DFT results

Experiment gives ScPt2Sn (Fm-3m) a volume of 17.28 Å³/atom (diffraction). At the PET-OMat-S (machine-learned potential) level, ScPt$_2$Sn (#225) shows a cell volume per atom of 18 Å³/atom. Experimentally, unstrained CdF2 (Fm-3m) has a volume of 13.03 Å³/atom (diffraction). At the PET-OMAD-S (machine-learned potential) level, fluorite CdF$_2$ (+0.8% equibiaxial strain in (001)) shows a cell volume per atom of 13 Å³/atom. As measured, unstrained CdTe (F-43m) has a volume of 34.01 Å³/atom (diffraction). At the PET-OMAD-S (machine-learned potential) level, zinc-blende CdTe (F-43m) (+2.4% biaxial strain in the (001) plane) shows a cell volume per atom of 35 Å³/atom. According to vdW-DF-C09, Ca$_3$SiN (#221) has a cell volume per atom of 21 Å³/atom.